DFT results

- C$_{18}$H$_{10}$Br$_{2}$N$_{2}$O$_{4}$ (P2$_{1}$/c), at 0.5 GPa: r²SCAN+rVV10 volume 10.5 Å³/atom; vs expt.: C18H10Br2N2O4 (P21/c) at ambient pressure: volume = 11.87 Å³/atom (293 K, diffraction)
- BAl$_{3}$N$_{2}$As$_{2}$ (Cmm2): vdW-DF-cx volume 14.1 Å³/atom
- 4H(b)-TaSe$_{2}$: rev-vdW-DF2 volume 21.7 Å³/atom; vs expt.: volume = 21.67 Å³/atom (diffraction)
- C$_{26}$H$_{10}$N$_{4}$S$_{4}$ (P$\bar{1}$): SevenNet-0+D3(BJ) (machine-learned potential) volume 11.9 Å³/atom; vs expt.: volume = 12.22 Å³/atom (298 K, diffraction)
- InAu$_{2}$Sb (indium gold antimonide) (P4/mmm): DFT-r2SCAN volume 23.0 Å³/atom
- Si5GeSn4 (R3m), -0.5% biaxial strain in the (10-10) plane: GFN1-xTB (tight binding) volume 26.3 Å³/atom
- Na$_{3}$MnCl$_{5}$ (sodium manganese chloride) (I4/mcm): DFT-r2SCAN volume 23.7 Å³/atom
- Hg$_{3}$Cd$_{2}$S$_{5}$ (mercury cadmium sulfide) (R$\bar{3}$m): PET-OMat-S (machine-learned potential) volume 21.4 Å³/atom
- RbKSc2P2O (I4mm): BEEF-vdW volume 23.5 Å³/atom
- Ca$_{2}$ScTaO$_{6}$ (calcium scandium tantalum oxide) (Fm$\bar{3}$m): MS-PBEl volume 13.2 Å³/atom
- PbHg$_{6}$Te$_{7}$ (lead mercury telluride) (R3m): AM05 volume 36.8 Å³/atom
- Pb5S2SeTe2 (I4mm): DFT-PBEsol volume 29.8 Å³/atom
- LuNi$_{3}$Si$_{2}$ (lutetium nickel silicide) (P6/mmm), +0.5% biaxial strain in the (0001) plane: PET-OMAD-S (machine-learned potential) volume 13.3 Å³/atom
- C4H12Br6O4Ta2 (P-1), at 1.5 GPa: r²SCAN+D3(BJ)-ATM+SOC volume 13.5 Å³/atom; vs expt.: C4H12Br6O4Ta2 (P-1) at ambient pressure: volume = 14.38 Å³/atom (100 K, diffraction)
- Cs$_{3}$MnCl$_{5}$ (cesium manganese chloride) (I4/mcm): PET-OMat-S (machine-learned potential) volume 37.2 Å³/atom
- intermetallic BaCa$_{2}$Pb (Cmcm): DFT-r2SCAN volume 40.7 Å³/atom
- Ca$_{2}$NiN$_{2}$ (calcium nickel nitride) (C2/m), -0.5% uniaxial strain along [010]: DFT-r2SCAN volume 15.0 Å³/atom; vs expt.: unstrained Ca2NiN2 (I4/mmm): volume = 15.56 Å³/atom (297 K, diffraction)
- Be2CuScTe4 (C2): DFT-r2SCAN volume 26.5 Å³/atom
- beta-berlinite (AlPO$_{4}$): DFT-r2SCAN volume 14.2 Å³/atom; vs expt.: AlPO4 (P3221): volume = 12.88 Å³/atom (298 K, diffraction)
- GaBSb2 (R3m): PET-OMat-S (machine-learned potential) volume 23.9 Å³/atom
- Ba$_{2}$UMnO$_{6}$ (barium uranium manganese oxide) (Fm$\bar{3}$m): DFT-r2SCAN volume 15.1 Å³/atom
- Y8P4TeSe3 (Imm2): SG4 volume 23.3 Å³/atom
- intermetallic La$_{12}$PdAuIn$_{4}$ (P$\bar{6}$2m), -2.25% biaxial strain in the (0001) plane: DFT-r2SCAN volume 31.8 Å³/atom
- Ni5Au2Sb (I4/mmm): DFT-HSE06 (remark: doubtful: it relaxed to a cell whose proportions differ from the given one's by over 8%) volume 13.2 Å³/atom
- CCl$_{3}$F$_{3}$Si (C2/m), at 6 GPa: PET-MAD-S 1.6+D3(BJ) (machine-learned potential) volume 15.9 Å³/atom; vs expt.: CCl3F3Si (C2/m) at ambient pressure: volume = 21.24 Å³/atom (diffraction)
- HfPdNi2Si4 (Pm), -2.4% uniaxial strain along [001]: DFT-r2SCAN (remark: doubtful: it relaxed to a cell whose proportions differ from the given one's by over 8%) volume 13.7 Å³/atom
- cadmium dolomite (MgCdC$_{2}$O$_{6}$): BLYP volume 11.0 Å³/atom; vs expt.: volume = 10.30 Å³/atom (diffraction)
- Ca4Bi2O (I4/mmm), +1.5% biaxial strain in the (100) plane: PET-OMat-S (machine-learned potential) volume 27.6 Å³/atom
- PbO$_{2}$ (lead oxide) (I4$_{1}$/amd), +3% biaxial strain in the (100) plane: WC volume 17.6 Å³/atom; vs expt.: unstrained PbO2 (P42/mnm): volume = 13.87 Å³/atom (diffraction)
- SnO (Pmn21), -0.5% biaxial strain in the (100) plane: HSE06+D3(BJ) volume 17.9 Å³/atom; vs expt.: unstrained SnO (P4/nmm): volume = 17.46 Å³/atom (diffraction)
- NaPuCO5 (No. 194): PET-OMat-S (machine-learned potential) volume 13.6 Å³/atom
- intermetallic Re$_{3}$Ir (Pm$\bar{3}$m), +1% biaxial strain in the (001) plane: DFT-HSE06 volume 14.4 Å³/atom